{"compound": "FeAlO3(0001)", "space_group": "#161", "method": "r²SCAN+U", "surface energy [J/m²]": 1.7}
{"compound": "Y4CoSc3W4O24", "space_group": "#1", "method": "r²SCAN+rVV10", "modulus of rigidity [GPa]": 89, "Young modulus [GPa]": 228}
{"compound": "AuO(102)", "space_group": "#131", "method": "r2SCAN", "surface energy [J/m²]": 0.2}
{"compound": "MgFeScO4", "space_group": "#160", "method": "r²SCAN+U", "K0 [GPa]": 168}
{"compound": "Si13C12N", "space_group": "R3", "method": "r2SCAN", "density ρ [g/cc]": 3.27, "formation energy ΔEcp relative to the most competing phases [meV per atom]": 48, "cohesive energy of the solid [eV atom⁻¹]": 6.35, "N(EF) [per eV per atom]": 0.06}
{"compound": "ScGa2Al", "space_group": "#123", "method": "r2SCAN", "atomic volume [Å3/atom]": 17}
{"compound": "Mo2Tc5Ge2", "space_group": "#156", "method": "r2SCAN", "magnetic moment per atom [μB per atom]": 0.0}
{"compound": "La7Mo7O30(10-10)", "space_group": "#148", "method": "r²SCAN+U", "surface energy [J/m²]": 0.5}
{"compound": "Cr3Al2Ge4", "space_group": "#43", "method": "r2SCAN", "largest local moment [Bohr magnetons]": 2.61, "magnetic polarization J [T]": 0.00, "magnitude of the spin polarization at the Fermi level [%]": 0.00}
{"compound": "TiTaO3N(10-2)", "space_group": "#4", "method": "r2SCAN", "surface energy [J/m²]": 1.2}
{"compound": "Sc4As3Se", "space_group": "#65", "method": "r2SCAN", "magnetic moment per atom [μB per atom]": 0.0}
{"compound": "tetraphosphorus hexasulfide", "space_group": "#14", "method": "r²SCAN+rVV10", "modulus of rigidity [GPa]": 8, "Young modulus [GPa]": 20}
{"compound": "HgHfV2O8", "space_group": "#82", "method": "r²SCAN+U", "modulus of rigidity [GPa]": 48, "Young modulus [GPa]": 133}
{"compound": "BiAsO2S(010)", "space_group": "#14", "method": "r²SCAN+D4", "surface energy [J/m²]": 0.3}
{"compound": "LiAlSiS4", "space_group": "C2221", "method": "HSE06", "theoretical smallest direct band-gap energy Eg,dir [eV]": 4.22}
{"compound": "NiRh2ZrO6", "space_group": "#146", "method": "r2SCAN", "density ρ [g/cc]": 6.84, "formation energy ΔEcp relative to the most competing phases [meV per atom]": 85, "cohesive energy of the solid [eV atom⁻¹]": 5.54}
{"compound": "SrGaSn", "space_group": "#156", "method": "LDA", "magnetic moment per atom [μB per atom]": 0.0}
{"compound": "Nb2Mo2C3", "space_group": "I4/mmm", "method": "r2SCAN", "magnetic moment per atom [μB per atom]": 0.0}
{"compound": "calcium metaniobate", "space_group": "#60", "method": "r2SCAN", "atomic volume [Å3/atom]": 13, "measured": "volume 12.41 Å³/atom (diffraction)"}
{"compound": "beryllium silicate", "space_group": "#148", "method": "HSE06", "theoretical smallest direct band-gap energy Eg,dir [eV]": 7.94, "measured": "band gap 8.5 eV (single crystal, 300 K, estimate from VUV reflection and luminescence excitation spectra)"}
{"compound": "strontium chromate", "space_group": "#88", "method": "r2SCAN", "theoretical VBM–CBM gap [eV]": 2.7, "measured": "SrCrO4 (monazite-type, P21/c): band gap 2.45 eV (optical absorption)"}
{"compound": "CsCuO", "space_group": "I4/mmm", "system": "temperature: 300", "method": "r²SCAN+U", "maximum directional κL at 300 K from the r2SCAN+U phonon Boltzmann transport equation [W/mK]": 1.32, "average κL at 300 K without isotope scattering (r2SCAN+U, phonon BTE) [W/mK]": 1.22, "4-phonon to total scattering rate ratio τ_4ph⁻¹/τ_tot⁻¹ for heat-carrying modes (phonon BTE, r2SCAN+U, 300 K) [%]": 13.6, "r2SCAN+U BTE phonon MFP at 50% thermal conductivity accumulation at 300 K [nm]": 13.5, "a-axis lattice thermal conductivity κ_lat at 300 K (r2SCAN+U, phonon BTE) [W/mK]": 1.16, "lattice thermal conductivity along the b axis at 300 K (BTE, r2SCAN+U) [W/mK]": 1.16}
{"compound": "tetraarsenic tetrasulfide", "space_group": "#121", "method": "r²SCAN+rVV10", "magnetic moment per atom [μB per atom]": 0.0}
{"compound": "CeMnO3(100)", "space_group": "#62", "method": "r2SCAN", "work function [eV]": 3.6}
{"compound": "Cd2SiAs4(001)", "space_group": "#82", "method": "r2SCAN", "remark": "perhaps lowered by a distortion", "surface energy [J/m²]": 0.3}
{"compound": "LiGeS2", "space_group": "#166", "method": "r²SCAN+rVV10, from the Fermi surface", "⟨ωp⟩ [eV]": 3.94}
{"compound": "molybdenum trioxide", "space_group": "#40", "method": "r²SCAN+U", "density ρ [g/cc]": 4.59, "formation energy ΔEcp relative to the most competing phases [meV per atom]": 35, "measured": "MoO3 (orthorhombic, Pnma): density 4.69 g/cm³"}
{"compound": "HgAl2SiSb4", "space_group": "#121", "method": "r²SCAN, at 300 K with vibrations", "mean atomic volume at T = 300 K (r²SCAN, lattice vibrations included) [Å3/atom]": 29.99}
{"compound": "WC-type molybdenum mononitride", "method": "r²SCAN+rVV10", "photon-energy span of the hyperbolic band [eV]": 0.00, "metric chroma (C*)": 18, "L*": 71, "CIELAB red–green component": 13, "yellowness (b*)": 13, "smallest principal plasma frequency ħω_p [eV]": 7.41}
{"compound": "Nb2VB6", "space_group": "#166", "method": "r2SCAN", "density ρ [g/cc]": 6.26, "cohesive energy of the solid [eV atom⁻¹]": 6.81, "N(EF) [per eV per atom]": 0.302}
{"compound": "Ca5Ti4O13", "space_group": "Cmc21", "method": "DD-r²SCANH", "DD-r2SCANH minimum direct gap minus fundamental gap [eV]": 0.00}
{"compound": "CrZrV2O6", "space_group": "#146", "method": "r2SCAN", "largest local moment [Bohr magnetons]": 2.28, "magnetic polarization J [T]": 0.22, "energy gain of the FM state over the most stable alternative spin configuration [meV per magnetic atom]": -45.2}